First-principles data

molybdenum monoboride (#63), on the lattice of NbB by r2SCAN meta-GGA → near-Fermi-level density of states (DOS, window half-width ≈ 0.2 eV) 0.499 states/eV per atom, Fermi velocity averaged over the Fermi surface 5.266 10⁵ m/s, ħω_p (directional average) 6.181 eV, orientation-averaged ρλ product 7.849 10⁻¹⁶ Ω m²
GaBAs2 (P-4m2), +2% biaxial strain in the (001) plane by PET-MAD-S 1.6 (machine-learned potential) → volume per atom 18 Å3/atom
Cd2HgS2Se (I-4m2) by GLLB-SC → m_e* 0.10 mₑ
B2PSb (#115), at 8 GPa by GW (G0W0 from PBEsol) → computed minimum direct energy gap 1.144 eV
cadmium chloride (#166), +1.6% uniaxial strain along [11-20] by PBE+D3(BJ) → strain energy 0.675 meV/atom, axial stress under uniaxial loading (tensile positive) 0.651 GPa
Co2IrAl3 (P-3m1) by GGA-PBEsol → volume per atom 12 Å3/atom
CuY (Pm-3m) by r2SCAN meta-GGA → near-Fermi-level density of states (DOS, window half-width ≈ 0.2 eV) 0.559 states/eV per atom, Fermi velocity averaged over the Fermi surface 6.176 10⁵ m/s, ħω_p (directional average) 5.339 eV, orientation-averaged ρλ product 11.31 10⁻¹⁶ Ω m²
LiPd (#187) by GGA-PBE → wavenumber of the lowest-lying optical phonon at the Brillouin zone centre (negative if imaginary) 188.2 1/cm
CuAu-type InGaP2 by GFN1-xTB (tight binding) → volume per atom 24 Å3/atom
delafossite copper gallium oxide (#166) by PET-OMAD-S (machine-learned potential) (remark: without LO-TO splitting) → top zone-centre optical mode 696 1/cm [lab value: highest zone-centre phonon = 729 cm⁻¹ (rhombohedral delafossite, Raman spectroscopy)]
ZnTe (F-43m), +1.6% biaxial strain in the (001) plane by PBE+D3(BJ) → wavenumber of the lowest-lying optical phonon at the Brillouin zone centre (negative if imaginary) 190.7 1/cm
zinc-blende boron phosphide (#216), at 6 GPa by GFN1-xTB (tight binding) → volume per atom 12 Å3/atom [lab value: BP (F-43m) at ambient pressure: volume = 11.77 Å³/atom (diffraction)]
BeTe (F-43m), +1.6% biaxial strain in the (001) plane, other dimensions held by GW (G0W0 from PBE) → computed E_gap 2.7 eV [lab value: unstrained BeTe (F-43m): band gap = 2.8 eV]
GaAlP2 (#115), +1% biaxial strain in the (001) plane by GGA-PBEsol → volume per atom 20 Å3/atom
ZnAl (#227) by RPBE+SOC (remark: doubtful) → near-Fermi-level density of states (DOS, window half-width ≈ 0.2 eV) 0.350 states/eV per atom
Zr3TiO8 (#21) by GGA-PBEsol → density 4.610 g cm⁻³, average nearest-neighbor distance ⟨d_NN⟩ 2.008 Å, length of lattice vector a 5.568 Å, cell length b 10.43 Å, unit-cell edge length c 5.577 Å, mean separation ⟨d⟩ between titanium and its 6 closest neighbors 1.979 Å